First-principles data

ZnCr2O4 in Fd-3m | vdW-DF-cx | C33 258 GPa | C44 68.5 GPa | C66 68.5 GPa
α-AgGaO2 in R-3m | MS2 | C33 434 GPa | C44 15.6 GPa | C66 80.4 GPa
Ni2SiO4 in Fd-3m | r2SCAN+rVV10 | C33 384 GPa | C44 104 GPa | C66 104 GPa [experiment: C44 = 106 GPa (spinel, single crystal, 298 K)]
YAB (YAl3(BO3)4) in R32 | revPBE+D3 | C33 260 GPa | C44 69.6 GPa | C66 98.8 GPa [experiment: C33 = 270.9 GPa (295 K, ultrasonic pulse-echo), C44 = 74.9 GPa (295 K, ultrasonic pulse-echo)]
perovskite YTiO3 in Pnma | RPBE | C33 271 GPa | C44 62.7 GPa | C66 85.8 GPa
cadmium antimonide (CdSb) in Pbca | optB88-vdW | C33 65.4 GPa | C44 12.3 GPa | C66 18.7 GPa
triclinic copper tungstate in P-1 | revPBE+D3 | C33 174 GPa | C44 70.4 GPa | C66 69.0 GPa
spinel-type potassium tetracyanomercurate | r2SCAN0 | C33 23.0 GPa | C44 2.5 GPa | C66 2.5 GPa
zinc-blende mercury selenide in F-43m | vdW-DF-cx | C33 57.2 GPa | C44 19.0 GPa | C66 19.0 GPa [experiment: C44 = 22 GPa (single crystal, 298 K)]
antifluorite magnesium germanide in Fm-3m | vdW-DF2 | C33 97.2 GPa | C44 37.5 GPa | C66 37.5 GPa [experiment: C44 = 47 GPa (single crystal, 298 K, adiabatic)]
rock-salt europium sulfide | BLYP | C33 110 GPa | C44 28.3 GPa | C66 28.3 GPa [experiment: C44 = 27.3 GPa (cubic, 77 K)]
diamond-cubic germanium | MS2 | C33 128 GPa | C44 67.3 GPa | C66 67.3 GPa [experiment: C44 = 67.2 GPa (single crystal)]
ferrous metasilicate orthopyroxene | r2SCAN meta-GGA | C33 129 GPa | C44 54.0 GPa | C66 57.0 GPa
trinickel silicide (Ni3Si) in Pm-3m | DFT (PBE) | C33 311 GPa | C44 131 GPa | C66 131 GPa
zircon-type terbium phosphate | r2SCAN meta-GGA | C33 380 GPa | C44 74.4 GPa | C66 16.5 GPa
niobium tin carbide MAX phase | RPBE | C33 239 GPa | C44 89.0 GPa | C66 77.3 GPa
LaFe4Sb12 in Im-3 | PBE0 (remark: perhaps far from converged in the k-mesh) | C33 134 GPa | C44 44.1 GPa | C66 44.1 GPa
iridium triarsenide (IrAs3) in Im-3 | RPBE | C33 240 GPa | C44 78.0 GPa | C66 78.0 GPa
α-alumina | DFT-LDA | C33 492 GPa | C44 152 GPa | C66 164 GPa [experiment: C33 = 499 GPa (α (sapphire), single crystal), C44 = 147.4 GPa (single crystal, 300 K), C66 = 167 GPa (trigonal, single crystal)]
lakargiite (calcium zirconate) | RPBE | C33 240 GPa | C44 77.7 GPa | C66 84.4 GPa
skutterudite PrRu4P12 | PBE+D3 | C33 316 GPa | C44 107 GPa | C66 107 GPa
strontium nitrate (Sr(NO3)2) in Pa-3 | rev-vdW-DF2 | C33 46.2 GPa | C44 19.1 GPa | C66 19.1 GPa [experiment: C44 = 14.6 GPa (single crystal, 293 K, ultrasonic)]
inyoite (CaB3O3(OH)5·4H2O) | vdW-DF2 | C33 48.0 GPa | C44 17.7 GPa | C66 12.3 GPa
beta-HfB2O5 | PBE+D3 | C33 435 GPa | C44 149 GPa | C66 126 GPa
perovskite KNiF3 in Pm-3m | vdW-DF3-opt2 | C33 162 GPa | C44 35.4 GPa | C66 35.4 GPa
rock-salt TiC in Fm-3m | r2SCAN+D4 | C33 541 GPa | C44 190 GPa | C66 190 GPa [experiment: C44 = 177 GPa (single crystal)]
Re2C in P63/mmc | optB86b-vdW | C33 958 GPa | C44 258 GPa | C66 254 GPa
MnP-type chromium arsenide | optB88-vdW | C33 149 GPa | C44 50.2 GPa | C66 107 GPa
monazite-type europium phosphate | BLYP | C33 122 GPa | C44 43.0 GPa | C66 41.5 GPa
antifluorite beryllium carbide | MS2 | C33 601 GPa | C44 212 GPa | C66 212 GPa
Fe7C3 in Pnma | r2SCAN+D4 | C33 408 GPa | C44 101 GPa | C66 70.2 GPa
calcite-type zinc carbonate | rVV10 | C33 149 GPa | C44 40.5 GPa | C66 65.4 GPa